Calculated properties

scandium niobium silicide (ScNb₂Si₂) (P4/mbm), (100) face | r2SCAN | E_surf: 2.37 J/m²
intermetallic YMgZn (P6̄2m) | RPBE (remark: −2.61 eV on another face) | RPBE adsorption energy of N: -1.67 eV
vanadium oxide (V₁₂O₂₉) (C2/m) | r2SCAN | mean atomic volume: 12.1 Å3/atom
Sn11RuO24 (Pmmm) | r2SCAN | K_0: 211 GPa
orthorhombic CaZrO₃ (001) surface (Pnma) | r2SCAN+rVV10 | E_vac − E_VBM: 6.15 eV
barium yttrium silver sulfide (Ba₂YAg₅S₆) (C2/m), (311̄) face | r2SCAN+rVV10 | E_surf: 0.61 J/m²
erbium cobalt silicide (ErCoSi) (Pnma) | r2SCAN | mass per unit volume: 8.68 g/cm³ | energy above the convex hull of competing phases: 26 meV atom⁻¹ | electronic DOS g(E_F): 0.65 per eV per atom
yttrium vanadium boride (YVB₄) (Pbam) | r2SCAN | K_0: 214 GPa
intermetallic Mo₁₆FeNi₃₁ (Fmm2) | r2SCAN (remark: the magnetic order is undecided) | net spin moment: 0.00 Bohr magnetons per atom
Ba2WO3F4 (Cc) | G0W0@r2SCAN | calculated smallest vertical QP gap minus fundamental QP gap (G₀W₀ without e–h interaction): 0.00 eV
zirconium lead sulfide (Zr₅Pb₃S) (P6₃/mcm) | r2SCAN | heat of formation: -0.77 eV per atom
(NO₂)AsF₆ (C2/m) | HSE06 | calculated energy gap: 5.97 eV
intermetallic Y₃Cu₄Sn₄ (Immm) | r2SCAN+rVV10 | mass per unit volume: 7.40 g/cm³ | energy above the convex hull of competing phases: -21 meV atom⁻¹ | cohesive energy per atom: 4.54 eV per atom | electronic DOS g(E_F): 0.19 per eV per atom
Cu₈Zn₁₆InAl₇S₃₂ (I4̄2m) | B3LYP | net spin moment: 0.00 Bohr magnetons per atom
cesium bismuth oxide (Cs₂Bi₂O₅) (Imma) | r2SCAN | shear modulus G: 46 GPa | elastic modulus: 111 GPa
yttrium aluminum molybdenum oxide (Y₂₄Al₇MoO₄₈) (P1) | r2SCAN | heat of formation: -3.67 eV per atom
CuSi2P3 (Cc) | r2SCAN+rVV10 | mass per unit volume: 3.32 g/cm³ | energy above the convex hull of competing phases: -103 meV atom⁻¹ | cohesive energy per atom: 4.34 eV per atom
AgGeSiP₃ (Cm), neon interstitial defect (Neᵢ) | the study of a defect (r2SCAN, against HSE06's band edges) | defect formation energy at mid-gap under the most favorable growth conditions: 2.05 eV | interstitial E_f at E_F = E_g/2 (elemental chemical potential): 2.05 eV
FeSi-type CoSi (100) surface, no spin | PBEsol | work function: 4.63 eV; vs expt.: CoSi (P213): work function 4.87 eV (polycrystal)
intermetallic Rh₂VSn (I4/mmm) | r2SCAN | mass per unit volume: 10.24 g/cm³ | energy above the convex hull of competing phases: -23 meV atom⁻¹ | electronic DOS g(E_F): 0.70 per eV per atom
Na2CdTe2 (Ibam) | r2SCAN+rVV10 | mass per unit volume: 4.48 g/cm³ | energy above the convex hull of competing phases: 27 meV atom⁻¹ | cohesive energy per atom: 2.58 eV per atom
HfGeTe3 (Pnma) | r2SCANh | calculated E_g^dir: 0.75 eV | calculated E_gap with SO coupling: 0.56 eV | mass per unit volume: 6.29 g/cm³ | energy above the convex hull of competing phases: 26 meV atom⁻¹
wolframite-type InNbO₄ (010) surface, slab: large | the study of adsorption in HSE06 (starting from r2SCAN's structures) | ΔE_ads(NH₃) at the HSE06 level: -1.06 eV
Mg₈AgBe₇Si₁₆P₃₂ (I4̄) | HSE06 | calculated energy gap: 0.33 eV
ferroelectric orthorhombic ZrO₂, chromium atom occupying a zirconium lattice site (CrZr) | the study of a defect (r2SCAN, against HSE06's band edges) | defect formation energy at mid-gap under the most favorable growth conditions: 0.73 eV
Gd3MgN (Pm-3m) | r2SCAN+rVV10 | heat of formation: -0.77 eV per atom
scandium zirconium nitride (Sc₂ZrN) (Immm) | r2SCAN | elongation of the equilibrium crystal habit: 1.06 | Wulff shape flatness: 1.143 | largest {hkl} Wulff area fraction: 32 % | surface energy weighted by Wulff facet area fractions: 1.51 J/m² | formation energy ΔE_f for a 5 nm crystallite: -0.773 eV per atom | degree of sphericity of the equilibrium crystal habit: 0.91
Cs₂NiFe(CN)₆ (Fm3̄m) | r2SCAN+rVV10 | calculated energy gap: 3.13 eV
yttrium carbide (Y₄C₅) (P2/m) | r2SCAN | net spin moment: 0.00 Bohr magnetons per atom
Rb₂SnTeSe₂ (C2/m) | HSE06+D3 | calculated E_g^dir: 2.29 eV | calculated E_gap with SO coupling: 2.18 eV | mass per unit volume: 4.40 g/cm³ | energy above the convex hull of competing phases: 14 meV atom⁻¹
Y4CO3 (Pm-3m) | r2SCAN | shear modulus G: 108 GPa | elastic modulus: 263 GPa
potassium telluride (K₂Te₃) (Cmc2₁) | r2SCAN+rVV10 | mean atomic volume: 37.0 Å3/atom; vs expt.: K2Te3 (Pnma): volume 37.70 Å³/atom (diffraction)